{"formula": "LiZrPdGa", "sg": "F-43m", "xc": "PBEsol+SOC", "me* [mₑ]": 1.13}
{"formula": "NaAlAsH", "sg": "P6₃mc", "case": "-2% [11-20] uniaxial strain", "xc": "G0W0+BSE", "BSE refractive index at 589 nm": 2.789}
{"formula": "CsScCdBr₆", "sg": "P312", "case": "lattice parameters set to CsScCdCl₆ values", "xc": "PBEsol", "min. optical phonon freq. at Γ (imag. as negative) [1/cm]": 16.93, "one-third of the trace of the high-frequency dielectric tensor": 3.644, "directionally averaged long-wavelength refractive index": 1.909, "refractive index difference ne − no": -0.142}
{"formula": "CoAl₇", "sg": "Fm-3m", "xc": "PBEsol+SOC", "calculated bandgap energy [eV]": 0.00}
{"formula": "ZrOsSn", "sg": "P-62m", "xc": "PBEsol", "second-order elastic constant C33 [GPa]": 170.9, "second-order elastic constant C44 [GPa]": 70.99, "Poisson's ratio from the Hill-averaged bulk and shear moduli": 0.325, "isotropic aggregate VP [km s⁻¹]": 4.644, "polycrystalline shear wave velocity [km s⁻¹]": 2.364, "θD from elastic constants [K]": 295.9}
{"formula": "silver selenogallate", "sg": "Pmn2₁", "xc": "PET-OMAD-S (machine-learned potential)", "energy relative to the I-42d phase [meV atom⁻¹]": 72.42}
{"formula": "D019 MoIr₃", "case": "(11-20)-plane biaxial strain: +2.4%", "xc": "PET-MAD-S 1.6 (machine-learned potential)", "strain energy [meV atom⁻¹]": 30.03, "average of the two in-plane principal stresses (tension taken as positive) [GPa]": 13.26}
{"formula": "TaAl", "sg": "P2₁/m", "measured": "TaAl (phase not stated): formation enthalpy = -19.2 kcal/mol, or -0.416 eV/atom (298 K)", "xc": "r2SCAN", "ΔHf [eV atom⁻¹]": -0.27}
{"formula": "Zn₃In₂O₆", "sg": "R3m", "case": "ε_biax = +3% in the (0001) plane, all other strains zero", "measured": "unstrained Zn3In2O6 (lamellar, wurtzite-type ZnO slabs interspersed with InO3 lamella, R-3m): band gap = 2.6 eV", "xc": "HSE06", "calculated smallest direct gap [eV]": 2.156, "strain energy [meV atom⁻¹]": 25.35, "average of the two in-plane principal stresses (tension taken as positive) [GPa]": 9.832}
{"formula": "Mg₂Y₂HgAu₃", "sg": "I4mm", "xc": "HSE06", "calculated bandgap energy [eV]": 0.00}
{"formula": "Rb₂KInBr₄", "sg": "P2/m", "xc": "r2SCAN", "mean bond length between the K site and its 6 nearest neighbours [Å]": 3.330}
{"formula": "MgTi₂Ir₃", "sg": "P4/mmm", "xc": "PBEsol", "remark": "without LO-TO splitting", "highest phonon wavenumber at q = 0 (without LO–TO splitting) [1/cm]": 330}
{"formula": "Zr₂TiNi", "sg": "P4/mmm", "xc": "PET-OMAD-S (machine-learned potential)", "min. optical phonon freq. at Γ (imag. as negative) [1/cm]": 112.7}
{"formula": "LuCuO₂", "sg": "R-3m", "case": "(10-10)-plane biaxial strain: +1%", "xc": "MACE-MPA-0 (machine-learned potential)", "strain energy [meV atom⁻¹]": 2.360, "average of the two in-plane principal stresses (tension taken as positive) [GPa]": 2.548}
{"formula": "ZrTi₃Ge₂", "sg": "I4mm", "xc": "PET-MAD-S 1.6 (machine-learned potential)", "min. optical phonon freq. at Γ (imag. as negative) [1/cm]": 107.7}
{"formula": "W2TiMoSe8", "sg": "Pmm2", "case": "+1.5% shear strain between [010] and [100]", "xc": "MS-B86bl", "DOS near EF (about ±0.4 eV) [states/eV per atom]": 0.321}
{"formula": "NiMgGa", "sg": "Amm2", "xc": "PET-OMat-S (machine-learned potential)", "bulk modulus B [GPa]": 80}
{"formula": "SrCdSn₂P₄", "sg": "I-4", "xc": "r2SCAN", "ΔHf [eV atom⁻¹]": -0.32}
{"formula": "Ag₂CdGeSe₂Te₂", "sg": "C2", "case": "-0.5% [010] uniaxial strain", "xc": "PET-MAD-S 1.6 (machine-learned potential)", "min. optical phonon freq. at Γ (imag. as negative) [1/cm]": 29.27}
{"formula": "TiPd7", "sg": "Fm-3m", "case": "+1.5% biaxial strain in the (001) plane", "xc": "r2SCAN", "crystallographic density Dx [g/cm³]": 10.98, "nearest-neighbor distance averaged over all atoms [Å]": 2.752, "shortest Ti–neighbor distance in the first coordination shell [Å]": 2.752, "d_max from Ti to its first coordination shell [Å]": 2.801, "strain perpendicular to the (001) plane [%]": -2.122}
{"formula": "Zr2Pt2GePb", "sg": "R3m", "xc": "PBEsol", "min. optical phonon freq. at Γ (imag. as negative) [1/cm]": 74.56}
{"formula": "TaAuCo", "sg": "P6₃/mmc", "xc": "HSE06", "ΔHf [eV atom⁻¹]": 0.26}
{"formula": "Si₃Ge₅", "sg": "R3m", "xc": "vdW-DF-C09", "calculated bandgap energy [eV]": 0.44}
{"formula": "Ni2Sn3", "sg": "P63/mmc", "xc": "LDA", "DOS near EF (about ±0.2 eV) [states/eV per atom]": 0.330}
{"formula": "I₄BrF₃", "sg": "Imm2", "xc": "HSE06+D3(BJ)", "ΔHf [eV atom⁻¹]": -0.80}
{"formula": "PdSiTe", "sg": "F-43m", "xc": "PBEsol+SOC", "DOS near EF (about ±0.2 eV) [states/eV per atom]": 0.224, "average band velocity magnitude at EF [10⁵ m/s]": 4.879}
{"formula": "CaNiCuSi", "sg": "P-6m2", "xc": "SCAN+rVV10", "DOS near EF (about ±0.2 eV) [states/eV per atom]": 0.433}
{"formula": "CdSm₂Y", "sg": "P4mm", "xc": "PBEsol", "total magnetic moment per atom [μB per atom]": 3.38}
{"formula": "Bi₂OS₂", "sg": "Ibam", "case": "[100]–[001] shear strain: +3%", "measured": "unstrained Bi2OS2 (tetragonal layered, CeOBiS2 type, P4/nmm): band gap = 0.99 eV (powder, diffuse reflectance)", "xc": "PBEsol", "calculated bandgap energy [eV]": 1.21}
{"formula": "CaTi₂Se₅", "sg": "C2", "xc": "r2SCAN", "atomic volume [Å³ per atom]": 25.0}
{"formula": "AgZn2AlS4", "sg": "I-42m", "xc": "PET-MAD-S 1.6 (machine-learned potential)", "remark": "without LO-TO splitting", "highest phonon wavenumber at q = 0 (without LO–TO splitting) [1/cm]": 436}
{"formula": "ZrVRu₂", "sg": "P4/mmm", "xc": "r2SCAN", "total magnetic moment per atom [μB per atom]": 0.26}